When Zr<sub>2</sub>InC MAX phase in P6<sub>3</sub>/mmc is calculated with HSEsol, the E<sub>f</sub> is -0.88 eV atom⁻¹.
We ran r2SCANh on SrGa2S4 in Fddd and found that its E<sub>f</sub> is -1.41 eV atom⁻¹.
When ErFeO3 in Pnma is calculated with revPBE, the E<sub>f</sub> is -2.29 eV atom⁻¹. As measured, it has a formation enthalpy of -1397 kJ/mol (compiled experimental thermochemistry).
We ran RPBE on double perovskite Sr<sub>2</sub>YNbO<sub>6</sub> and found that its E<sub>f</sub> is -2.92 eV atom⁻¹.
We ran revPBE+D3 on trirutile-type NiTa<sub>2</sub>O<sub>6</sub> (remark: D3 may have made this false) and found that its E<sub>f</sub> is -2.25 eV atom⁻¹.
When K<sub>3</sub>Ta<sub>2</sub>AsSe<sub>11</sub> in Cc is calculated with r2SCAN0, the E<sub>f</sub> is -0.91 eV atom⁻¹.
We ran r2SCAN+rVV10, corrected for spin-orbit coupling on delta-AuSn and found that its E<sub>f</sub> is -0.14 eV atom⁻¹. When it is measured, the formation enthalpy is -0.158 eV per atom (at 273 K, by metal solution calorimetry).
We ran r2SCAN meta-GGA on Heusler Ni2VSn in Fm-3m and found that its E<sub>f</sub> is -0.13 eV atom⁻¹.
When SrCd<sub>2</sub>Sb<sub>2</sub> in P-3m1 is calculated with DFT-LDA, the E<sub>f</sub> is -0.52 eV atom⁻¹.
We ran DFT (PBEsol) on half-Heusler TiPtSn and found that its E<sub>f</sub> is -0.85 eV atom⁻¹.
We ran PBE+D3 on α-anhydrous cadmium sulfate and found that its E<sub>f</sub> is -1.40 eV atom⁻¹. Experiment gives it a formation enthalpy of -926.17 kJ/mol (298 K).
We ran revPBE on orthorhombic YTiO<sub>3</sub> and found that its E<sub>f</sub> is -3.03 eV atom⁻¹.
We ran B3LYP on L12 ScAl<sub>3</sub> in Pm-3m and found that its E<sub>f</sub> is -0.52 eV atom⁻¹. Experimentally, it has a formation enthalpy of -174 kJ/mol (L12 ordered cubic, 300 K).
We ran r2SCAN, corrected for spin-orbit coupling on demicheleite-(Br) (BiSBr) in Pnma and found that its E<sub>f</sub> is -0.53 eV atom⁻¹. Experimentally, BiSBr (Pnma) has a formation enthalpy of -168.2 kJ/mol (powder, 298 K, decomposition pressure measurements).
We ran r2SCAN meta-GGA on CsSCN in Pnma and found that its E<sub>f</sub> is -0.56 eV atom⁻¹. When it is measured, the formation enthalpy is -50 kcal/mol (298 K, thiocyanate).
We ran DFT (PBEsol) on La<sub>2</sub>ZrS<sub>5</sub> in Pnma and found that its E<sub>f</sub> is -2.07 eV atom⁻¹.
When K2EuGeSe5 in P21/c is calculated with r2SCAN0, the E<sub>f</sub> is -1.26 eV atom⁻¹.
We ran r2SCAN0 on C15 NbCr2 in Fd-3m and found that its E<sub>f</sub> is 0.77 eV atom⁻¹. When it is measured, the formation enthalpy is -5 kcal/mol (298 K).
When orthorhombic OsB<sub>2</sub> in Pmmn is calculated with HSE06 hybrid DFT, the E<sub>f</sub> is -0.27 eV atom⁻¹.
When BaNiF<sub>4</sub> in Cmc2<sub>1</sub> is calculated with r2SCAN meta-GGA, the E<sub>f</sub> is -3.24 eV atom⁻¹.
When triclinic Ag<sub>2</sub>Mo<sub>2</sub>O<sub>7</sub> is calculated with revPBE+D3, the E<sub>f</sub> is -1.30 eV atom⁻¹.
We ran MS2 on RbCu<sub>2</sub>VS<sub>4</sub> in Ama2 and found that its E<sub>f</sub> is -0.84 eV atom⁻¹.
When NaBa2Cu3S5 in C2/m is calculated with vdW-DF3-opt2, the E<sub>f</sub> is -1.10 eV atom⁻¹.
When lacunar spinel GaV<sub>4</sub>S<sub>8</sub> in F-43m is calculated with revPBE, the E<sub>f</sub> is -0.86 eV atom⁻¹.